At the PBEsol0 level, ZnSe (+1% (001) biaxial strain) shows a calculated energy gap of 2.43 eV. Measurements on unstrained ZnSe (F-43m) find a band gap of 2.58 eV (298 K).
At the vdW-DF-cx level, TiMo4Te6Se4 [No. 156] shows an E_form of -0.34 eV/atom.
According to PBEsol, NiAl2 [P-3m1] (+0.5% biaxial strain in the (0001) plane) has a lowest ω_opt(Γ) (< 0 if imaginary) of 170.6 1/cm.
At the LDA level, CuZr [No. 221] shows a unit-cell edge length a of 3.192 angstrom, a volumetric mass density of 7.902 g/cm3, an average nearest-neighbor distance ⟨d_NN⟩ of 2.764 angstrom, a min. Cu–1NN distance of 2.764 angstrom and a distance from Cu to its farthest first-shell neighbor of 2.764 angstrom. In the lab, it shows a = 3.262 Å (experimental value quoted from Pearson's handbook). In the lab, CuZr (amorphous) shows a density of 7.3 g/cm³ (metallic glass).
According to PBE, Ir6Pt [No. 166] ([0001] axis strained uniaxially by +0.5%) has a mean strain normal to the load axis of -0.113 %.
According to PBEsol, BaSrAu10 [No. 191] (uniaxial strain ∥ [0001]: +1.6%, transverse dimensions constant) (remark: doubtful: the k-mesh, or the interpolation on it, may be too coarse) has an elastic strain energy of 3.083 meV/atom and a uniaxial stress (+ tensile, − compressive) of 3.018 GPa.
At the PET-MAD-S 1.6+D3(BJ) (machine-learned potential) level, wurtzite CdS [No. 186] (-1.6% (0001) biaxial strain) shows a mean atomic volume of 24.6 A^3/atom. Experiment gives unstrained CdS (P63mc) a volume of 25.12 Å³/atom (diffraction).
At the MACE-MPA-0 (machine-learned potential) level, Au2AsPO8 [No. 5] (remark: doubtful: it relaxed to a cell whose proportions differ from the given one's by over 8%) shows a Hill shear modulus of 15.48 GPa, a polycrystalline Young's modulus (Hill) of 39.73 GPa, a VRH Poisson's ratio of 0.283, a longitudinal acoustic velocity (polycrystalline average) of 3.095 km/s, a transverse sound velocity v_t of the polycrystalline aggregate of 1.702 km/s and an elastic-constant Debye temperature T_D of 222.9 K.